Calculated properties

| Crystal | Space group | System | Theory | Result | experimental value |
|---|---|---|---|---|---|
| Mg4TiSiO8 | Pmn2_1 | - | r2SCANh | formation energy -3.10 eV/atom | - |
| Ba2AcTaO6 | C2/m | - | G0W0@r2SCAN, before the exciton | calculated G0W0 band gap without excitonic effects 5.48 eV | - |
| VOBr2 (vanadium oxydibromide) | Imm2 | - | HSE06+D3 | formation energy -1.58 eV/atom | - |
| ThPt2 | Cmcm | - | r²SCAN | average volume per atom 21.3 Å³/atom | - |
| CsPbBiF6 | Ima2 | - | r²SCAN | crystallographic density D_x 5.07 g/cm3; signed distance to the hull of all other phases (positive above) 91 meV per atom; cohesion energy 3.83 eV/atom | - |
| Li5Cu(CN)6 | P31m | - | r²SCAN | calculated smallest direct gap 4.27 eV | - |
| GdPt2Ga2 | P4/nmm | - | r²SCAN | formation energy -1.03 eV/atom | - |
| BaHg2Bi2 | P-3m1 | - | r²SCAN | crystallographic density D_x 9.03 g/cm3; signed distance to the hull of all other phases (positive above) 76 meV per atom; cohesion energy 1.91 eV/atom; electronic DOS g(E_F) 0.18 per eV per atom | - |
| TiO2 (titanium dioxide) | Pbcn | start: r²SCAN | G0W0@r2SCAN | min. E_g^dir (G0W0, r2SCAN start) 3.84 eV; energy of the minimum direct gap above E_g in r²SCAN-based G₀W₀ 0.00 eV | TiO2 (anatase, I41/amd): smallest direct gap 3.98 eV (experiment quoted from earlier work) |
| Tl2HfF6 | P-3m1 | - | r2SCAN+rVV10 | crystallographic density D_x 7.80 g/cm3; signed distance to the hull of all other phases (positive above) 22 meV per atom; cohesion energy 5.04 eV/atom | - |
| LiV3O2N2 | P6_3/mmc | - | r²SCAN | formation energy -1.97 eV/atom | - |
| PaU2Sb2N3 | P4/nmm | - | r²SCAN | formation energy -1.42 eV/atom | - |
| Rb3RuO4 | P-1 | - | r²SCAN | magnetic moment per atom 0.00 μ_B/atom | - |
| SrCdSiS4 | Ama2 | - | PBE | crystallographic density D_x 3.42 g/cm3; signed distance to the hull of all other phases (positive above) -12 meV per atom; cohesion energy 3.88 eV/atom | SrCdSiS4 (orthorhombic): density 3.559 g/cm³ (single crystal, calculated from X-ray cell) |
| Pd5Be2Tl | P4/mmm | - | r²SCAN | average volume per atom 13.9 Å³/atom | - |
| KMoO3 | Pm-3m | - | rev-vdW-DF2 | magnetic moment per atom 0.00 μ_B/atom | - |
| Na2PtHgBi2 | I-42d | - | r²SCAN | calculated band gap 0.00 eV | - |
| Na3AuSe2 | R-3c | - | r2SCAN+rVV10 | magnetic moment per atom 0.00 μ_B/atom | - |
| Fe4Co2SiP | P-4m2 | - | r2SCAN+rVV10 | crystallographic density D_x 7.82 g/cm3; signed distance to the hull of all other phases (positive above) 69 meV per atom; cohesion energy 5.04 eV/atom; electronic DOS g(E_F) 0.23 per eV per atom | - |
| V6RuOs | Pm-3 | - | r²SCAN | average volume per atom 13.4 Å³/atom | - |
| Sc2Fe17 | R-3m | - | r²SCAN | average volume per atom 13.2 Å³/atom | - |
| PaCl3F2 | C2/m | - | r2SCAN+rVV10 | average volume per atom 26.4 Å³/atom | - |
| LiLa2IrO6 | P2_1/c | - | r²SCAN | crystallographic density D_x 7.72 g/cm3; signed distance to the hull of all other phases (positive above) -39 meV per atom; cohesion energy 5.94 eV/atom | - |
| CrThS3 | Pnma | double counting: following, kelvin: 600 | PBEsol+DMFT at 600 K | share of the density of states projected onto magnetic ions at the poorer edge of that gap 52 % | - |